First-principles data

## Ag$_6$MgS$_4$ in P4$_2$/nmc
DFT (r2SCAN) results
atomic volume: 21.5 Å³/atom

## CaGeN2 in P212121
r2SCANh results
atomic volume: 13.0 Å³/atom

## Sc3AsSe2 in Immm
r2SCAN+rVV10 results
atomic volume: 20.2 Å³/atom

## TiAl$_2$Si in I$\bar{4}$m2
DFT (r2SCAN) results
atomic volume: 14.6 Å³/atom

## OsPt$_3$Si$_4$ in Pm
DFT (r2SCAN) results
atomic volume: 14.8 Å³/atom

## ellisite (Tl$_3$AsS$_3$)
DFT (r2SCAN) results
atomic volume: 27.7 Å³/atom
experiment: volume = 26.41 Å³/atom (diffraction)

## Sc$_8$CoNi$_2$ in C2/m
r2SCAN+rVV10 results
atomic volume: 19.2 Å³/atom

## CaLaFeCrO6 in Pc
DFT (r2SCAN) results
atomic volume: 11.3 Å³/atom

## Mg$_8$Zn$_7$PbSi$_{16}$As$_{32}$ in I$\bar{4}$, without spin polarization
r2SCANh results
atomic volume: 22.7 Å³/atom

## FeCo5Ga4 in P4/mmm
DFT (r2SCAN) results
atomic volume: 11.6 Å³/atom

## Y$_4$MgCdGe$_4$ in P4/mbm
DFT (r2SCAN) results
atomic volume: 22.4 Å³/atom

## Y$_2$ScN$_3$ in P$\bar{3}$m1
hybrid DFT (HSE06) results
atomic volume: 13.4 Å³/atom

## Ca$_{16}$Al$_{24}$Cr$_3$WO$_{64}$ in I$\bar{4}$
DFT (r2SCAN) results
atomic volume: 14.9 Å³/atom

## PrInO$_3$ in P6$_3$cm
DFT (r2SCAN) results
atomic volume: 15.4 Å³/atom

## Sr$_5$Ge$_2$Bi in I4/mcm
r2SCAN+rVV10 results
atomic volume: 33.8 Å³/atom

## BaCaHf$_7$O$_{16}$ in R3
r2SCAN0 results
atomic volume: 12.4 Å³/atom